| Compound | Symmetry | System | Functional | Remark | Result | experimental value |
|---|---|---|---|---|---|---|
| trigonal Rb₃ErV₂O₈ | P3̄m1, no. 164 | - | r2SCAN+SOC | not the ground state | net magnetic moment 0.21 μB per atom | - |
| rhombohedral CuZrF₆ | R3̄, no. 148 | - | PBEsol | doubtful: the average over energy may be far from the value at the Fermi level itself, and can even change the other way | density of states within about 0.4 eV of the Fermi level 0.325 states/eV per atom | - |
| trigonal AuNi₂InSb | P3m1, no. 156 | - | PET-OMat-S (machine-learned potential) | - | elastic constant C44 35.54 GPa; Poisson's ratio (Hill average) 0.358; longitudinal speed of sound in a polycrystal 3.862 km/s; transverse speed of sound in a polycrystal 1.817 km/s; elastic Debye temperature 234.6 K | - |
| MnGe2F6 | P-1 | - | PBEsol+DMFT | - | largest lasting moment of a d shell in the paramagnet 4.915 μB; largest instantaneous moment of a d shell 4.924 μB | - |
| trigonal TiHf₂S₂Se₄ | P3m1, no. 156 | 0.5 GPa | rVV10 | - | shear modulus (Hill average) 24.85 GPa; Young's modulus (Hill average) 61.91 GPa; elastic constant C11 117.5 GPa; elastic constant C12 27.16 GPa; elastic constant C13 15.37 GPa; elastic constant C33 49.54 GPa | - |
| 1T-NbSe₂ | - | -2.4% [112̄0] uniaxial strain | LDA | - | calculated band gap 0.00 eV | unstrained NbSe2 (P63/mmc): band gap = 0 eV (a metal, no gap) |
| hexagonal Ti₄AuAsC₂ | P6̄m2, no. 187 | - | r²SCAN | - | volume 13.6 Å³ per atom | - |
| rhombohedral Sr₄N₂FI | R3̄m, no. 166 | - | HSE06 | - | formation energy -1.53 eV per atom | - |
| Y8C2BiPb3 | Amm2 | +0.8% biaxial strain in the (001) plane | PBEsol | - | volume 26.1 Å³ per atom | - |
| monoclinic La₂SSe₂ | C2/m, no. 12 | - | PBEsol | - | formation energy -1.96 eV per atom | - |
| orthorhombic YScTi₂V₂Ir₄ | C222, no. 21 | biaxial ε_∥ = -1.5%, (001) plane | LDA | - | density of states within about 0.2 eV of the Fermi level 0.721 states/eV per atom | - |
| cubic BaYPt₄ | F4̄3m, no. 216 | - | HSE06 | doubtful: it includes the strain energy of another functional's geometry | formation energy -0.97 eV per atom | - |
| cubic CaF₂ | Fm3̄m, no. 225 | - | WC | - | hole mass (harmonic mean over directions) 1.954 m_e | - |
| Fe3Pt2Ni5 | P3m1 | - | EAM (force field) | - | bulk modulus 158 GPa | - |
| tetragonal ordered Ta₀.₇₅Nb₀.₂₅Ru | I4/mmm, no. 139 | - | PET-MAD-S 1.6 (machine-learned potential) | - | lowest optical phonon at the zone centre (negative if imaginary) 85.03 cm⁻¹ | - |
| U2TlSe6 | Immm | - | PBEsol | - | density of states within about 0.2 eV of the Fermi level 1.445 states/eV per atom; spin polarisation near the Fermi level 91.74 %; largest spin moment on one atom 1.688 μB | - |
| Ge2SiN4 | Fd-3m | -2.25% biaxial strain in the (001) plane | PET-OMat-S (machine-learned potential) | - | volume 9.3 Å³ per atom | - |
| triclinic C₄H₆N₄O₃S₂ | P1̄, no. 2 | biaxial ε_∥ = -1.5%, (100) plane | r2SCAN+D4 | - | volume 10.4 Å³ per atom | unstrained C4H6N4O3S2 (P-1): volume = 10.81 Å³/atom (100 K, diffraction) |
| tetragonal VZn | P4/nmm, no. 129 | - | r²SCAN | doubtful | density of states within about 0.2 eV of the Fermi level 0.710 states/eV per atom; mean Fermi velocity 2.900 10⁵ m/s | - |
| cubic Ba₂RuFeO₆ | Fm3̄m, no. 225 | -1.5% [111] uniaxial strain | v2-sregTM | - | density of states within about 0.2 eV of the Fermi level 0.510 states/eV per atom; spin polarisation near the Fermi level 68.46 %; largest spin moment on one atom 3.895 μB | - |
| tetragonal Co₃CuNi₄ | P4/mmm, no. 123 | lattice fixed to that of Co₃CuAl₄ | PBEsol | - | mean distance to the nearest neighbour 2.462 Å; mean distance from the Ni site to its first shell of neighbours 2.560 Å | - |
| monoclinic ordered BiSn₀.₅Ge₀.₅SbTe₄ | Pm, no. 6 | - | HSE06 | - | calculated smallest direct gap 0.743 eV | - |
| rhombohedral LiScPb₂O₆ | R3, no. 146 | - | LDA | - | calculated band gap 1.18 eV | - |
| rhombohedral HgTlN₃O₆ | R3, no. 146 | - | vdW-DF-cx | - | calculated smallest direct gap 1.890 eV | - |